First-principles data

C2N4O4S3 (C2/c) (at 1.5 GPa) was studied in HSE06+D3, where its lattice constant a equals 13.68 Å, its b equals 8.215 Å, its c-axis length equals 8.225 Å, its density equals 2.171 g/cm³, its mean NN distance equals 1.369 Å and its minimum first-shell distance around O equals 1.218 Å. As measured, C2N4O4S3 (C2/c) has b = 8.436 Å (single crystal, 293 K, single-crystal X-ray diffraction, on the paper's own axes).
Within DFT-r2SCAN, NiAl2 (C2/m) is found to have a lattice constant a of 13.34 Å, a b of 2.779 Å, a c-axis length of 4.460 Å, a density of 4.707 g/cm³, a mean NN distance of 2.477 Å and a conventional-cell β of 106.0 deg.
Within DFT-r2SCAN, W7Co6 (R-3m) (-2.4% biaxial strain in the (10-10) plane) is found to have a lattice constant a of 4.818 Å, a c-axis length of 25.13 Å, a density of 16.56 g/cm³, a mean NN distance of 2.430 Å, a minimum first-shell distance around Co of 2.281 Å and a maximum first-shell Co–neighbour separation r_max of 2.933 Å.
Cd2OSe (I-42d) (at 2 GPa) was studied in DFT-HSE06, where its lattice constant a equals 5.600 Å, its c-axis length equals 10.84 Å, its density equals 6.248 g/cm³, its mean NN distance equals 2.311 Å, its minimum first-shell distance around O equals 2.205 Å and its maximum first-shell O–neighbour separation r_max equals 2.205 Å.
FeMn3Ni3 (R3m) (-1.6% uniaxial strain along [0001]) was studied in DFT-r2SCAN, where its lattice constant a equals 2.450 Å, its c-axis length equals 41.41 Å, its density equals 9.180 g/cm³, its mean NN distance equals 2.391 Å, its minimum first-shell distance around Fe equals 2.336 Å and its maximum first-shell Fe–neighbour separation r_max equals 2.467 Å.
Within DFT-PBEsol, Fe7Co3PdNi3 (P4mm) is found to have a lattice constant a of 2.582 Å, a c-axis length of 23.58 Å, a density of 8.981 g/cm³, a mean NN distance of 2.459 Å, a minimum first-shell distance around Pd of 2.582 Å and a maximum first-shell Pd–neighbour separation r_max of 2.653 Å.
Fe5PtCoNi3 (P4mm) (-1.6% biaxial strain in the (001) plane) was studied in DFT-PBEsol, where its lattice constant a equals 2.516 Å, its c-axis length equals 17.75 Å, its density equals 10.48 g/cm³, its mean NN distance equals 2.478 Å, its minimum first-shell distance around Fe equals 2.458 Å and its maximum first-shell Fe–neighbour separation r_max equals 2.662 Å.
Within DFT-r2SCAN, Ge9Si2C (P3m1) is found to have a lattice constant a of 3.856 Å, a c-axis length of 19.13 Å, a density of 4.867 g/cm³ and a mean NN distance of 2.319 Å.
Within DFT-r2SCAN, V4Ru8Ga3Si (Pmmm) (-1% uniaxial strain along [010]) is found to have a lattice constant a of 5.974 Å, a b of 5.897 Å, a c-axis length of 5.992 Å, a density of 9.830 g/cm³, a mean NN distance of 2.571 Å and a minimum first-shell distance around Si of 2.563 Å.
Within DFT-PBEsol, MnTiVSe4 (Cm) (spins parallel) is found to have a lattice constant a of 13.14 Å, a b of 3.427 Å, a c-axis length of 6.259 Å, a density of 6.227 g/cm³ and a mean NN distance of 2.492 Å.
Within DFT-r2SCAN, Si2GeO6 (C222) is found to have a lattice constant a of 5.119 Å, a b of 9.024 Å, a c-axis length of 5.658 Å, a density of 2.856 g/cm³ and a mean NN distance of 1.623 Å.
Within DFT-r2SCAN, Mn2Pt10AsP (I4/mmm) (spins ferromagnetic) is found to have a lattice constant a of 5.566 Å, a c-axis length of 13.99 Å, a density of 16.61 g/cm³ and a mean NN distance of 2.553 Å.
Within DFT-PBEsol, MnRhNi6 (Fmmm) is found to have a lattice constant a of 4.995 Å, a b of 7.081 Å, a c-axis length of 10.04 Å, a density of 9.537 g/cm³ and a mean NN distance of 2.455 Å.
Within DFT-r2SCAN, Ta4ZrFe5 (P4/mmm) (at 6 GPa) is found to have a lattice constant a of 3.047 Å, a c-axis length of 15.38 Å, a density of 12.72 g/cm³, a mean NN distance of 2.623 Å and a ⟨d⟩ from the Ta site to its 8 NNs of 2.623 Å.
InSc4N5 (I4/m) (-1.5% biaxial strain in the (001) plane) was studied in DFT-r2SCAN, where its lattice constant a equals 7.080 Å, its c-axis length equals 4.582 Å, its density equals 5.273 g/cm³, its mean NN distance equals 2.193 Å, its minimum first-shell distance around In equals 2.291 Å and its maximum first-shell In–neighbour separation r_max equals 2.305 Å.
Within DFT-r2SCAN, InGaP2 (P3m1) is found to have a lattice constant a of 4.000 Å, a c-axis length of 19.87 Å, a density of 4.460 g/cm³, a mean NN distance of 2.422 Å, a minimum first-shell distance around Ga of 2.361 Å and a maximum first-shell Ga–neighbour separation r_max of 2.427 Å.
HfFe5 (F-43m) was studied in DFT-PBEsol, where its lattice constant a equals 6.688 Å, its density equals 10.16 g/cm³, its mean NN distance equals 2.491 Å, its minimum first-shell distance around Hf equals 2.774 Å and its maximum first-shell Hf–neighbour separation r_max equals 2.896 Å.
Within rVV10, C6H8Al2O4 (P-1) (at 4.5 GPa) is found to have a lattice constant a of 4.922 Å, a b of 4.857 Å, a c-axis length of 7.282 Å, a density of 1.949 g/cm³, a mean NN distance of 1.156 Å and a minimum first-shell distance around Al of 1.745 Å.
Within DFT-PBEsol, Sc3CoPt2 (P4/mmm) (at 4 GPa) is found to have a lattice constant a of 3.198 Å, a c-axis length of 9.411 Å, a density of 10.07 g/cm³, a mean NN distance of 2.737 Å, a minimum first-shell distance around Co of 2.699 Å and a maximum first-shell Co–neighbour separation r_max of 2.699 Å.
NbVBr6 (Fm-3m) (at 3 GPa) was studied in DFT-r2SCAN, where its lattice constant a equals 10.11 Å, its density equals 4.002 g/cm³, its mean NN distance equals 2.522 Å, its minimum first-shell distance around V equals 2.537 Å, its maximum first-shell V–neighbour separation r_max equals 2.537 Å and its ΔV/V_0 equals -6.986 %.
Ga5AlN2As4 (Cm) was studied in DFT-r2SCAN, where its lattice constant a equals 15.98 Å, its b equals 3.746 Å, its c-axis length equals 7.578 Å, its density equals 5.296 g/cm³, its mean NN distance equals 2.164 Å and its conventional-cell β equals 103.5 deg.
C6H6INO (P21) (at 1 GPa) was studied in HSE06+D3, where its lattice constant a equals 3.985 Å, its b equals 8.928 Å, its c-axis length equals 9.140 Å, its density equals 2.400 g/cm³, its mean NN distance equals 1.191 Å and its minimum first-shell distance around C equals 1.080 Å.
Within DFT-HSE06, Sr3SiO (Imma) is found to have a lattice constant a of 7.108 Å, a b of 10.08 Å, a c-axis length of 7.146 Å, a density of 3.982 g/cm³, a mean NN distance of 2.669 Å and a minimum first-shell distance around Si of 3.165 Å.
CoAuCu4Sn6 (P-3m1) was studied in DFT-r2SCAN, where its lattice constant a equals 4.114 Å, its c-axis length equals 15.47 Å, its density equals 8.953 g/cm³, its mean NN distance equals 2.598 Å, its minimum first-shell distance around Cu equals 2.482 Å and its maximum first-shell Cu–neighbour separation r_max equals 2.742 Å.